First-principles data

rubidium protactinium tungsten oxide (Rb₂PaWO₆) (I4/mmm, no. 139); r2SCAN+U; rigidity modulus 84 GPa; elastic modulus (E) 212 GPa
gadolinium platinum silicide (GdPt₃Si) (P4mm, no. 99); GGA-PBE; rigidity modulus 64.4 GPa; elastic modulus (E) 169 GPa
F₄HfO₂Zr (C2, no. 5); r²SCAN; rigidity modulus 48 GPa; elastic modulus (E) 129 GPa
tungsten cobalt boride (W₂CoB) (Cmcm, no. 63); r²SCAN; rigidity modulus 97.2 GPa; elastic modulus (E) 262 GPa
intermetallic Zr₃Be₅Zn (P6̄m2, no. 187); r²SCAN; rigidity modulus 89 GPa; elastic modulus (E) 215 GPa
AlB2-type CrB2 (P6/mmm); r²SCAN; rigidity modulus 198 GPa; elastic modulus (E) 461 GPa; vs measured: shear modulus 175 GPa (single crystal, 300 K, rectangular parallelepiped resonance), Young's modulus 540 GPa
thallium gadolinium selenide (TlGdSe₂) (R3̄m, no. 166); r²SCAN; rigidity modulus 24 GPa; elastic modulus (E) 61 GPa
intermetallic VW₂Mo (Fm3̄m, no. 225); r²SCAN; rigidity modulus 120.5 GPa; elastic modulus (E) 316 GPa